We ran r²SCAN on Ba2Ru2Ge2C (space group C2/m) and found that its shear modulus is 33.1 GPa, its Young's modulus is 83.9 GPa, its Poisson ratio is 0.27, its density is 6.53 g/cm³, its hydrostatic bulk modulus is 58.2 GPa and its universal anisotropy index is 0.69.

When ZrCo4Ge6 (space group I-42m) is calculated with r²SCAN, the shear modulus is 54.9 GPa, the Young's modulus is 147 GPa, the Poisson ratio is 0.34, the density is 7.85 g/cm³, the hydrostatic bulk modulus is 151 GPa and the universal anisotropy index is 2.5.

When ScCoIrSn (space group F-43m) is calculated with r²SCAN, the shear modulus is 75.4 GPa, the Young's modulus is 196 GPa, the Poisson ratio is 0.30, the density is 10.7 g/cm³, the hydrostatic bulk modulus is 161 GPa and the universal anisotropy index is 0.55.

When CaMg2 (P63/mmc) is measured, the shear modulus is 21.3 GPa (single crystal, Hill average of measured single-crystal elastic constants), the Poisson's ratio is 0.22 (single crystal, from measured single-crystal elastic constants) and the bulk modulus is 31.5 GPa (single crystal, Hill average of measured single-crystal elastic constants). When CaMg2 (space group P63/mmc) is calculated with r²SCAN, the shear modulus is 22.6 GPa, the Young's modulus is 54.9 GPa, the Poisson ratio is 0.21, the density is 1.74 g/cm³, the hydrostatic bulk modulus is 31.9 GPa and the universal anisotropy index is 0.13.